First-principles data

[r2SCAN0] alpha-boron oxide: mean atomic volume = 9.0 Å³/atom; vs experimental value: volume = 9.05 Å³/atom (diffraction)
[r2SCAN] U₂IrGe₂ [C2/m, monoclinic]: mass density = 12.78 g/cc, energy above the convex hull of competing phases = 7 meV/atom, cohesive energy = 5.76 eV atom⁻¹, density of states at the Fermi level = 0.76 per eV per atom
[r2SCAN] RbBe₄As₃ [P4/mmm, tetragonal]: enthalpy of formation = -0.35 eV atom⁻¹
[r2SCAN+U] Cs₂FeIF₆ [P4/m, tetragonal]: magnetization M = 0.00 μB per atom
[PBE] Li₂Ca₅Ag [P4/mmm, tetragonal]: enthalpy of formation = -0.08 eV atom⁻¹
[PBE] SrRh₂P₂ [I4/mmm, tetragonal]: theoretical bandgap = 0.00 eV
[PBE] Na₃ScBr₆ [P3̄1c, trigonal]: theoretical minimum direct energy gap = 3.39 eV
[PBEsol] ScHfTi₂N₅ [Cm, monoclinic]: mass density = 6.33 g/cc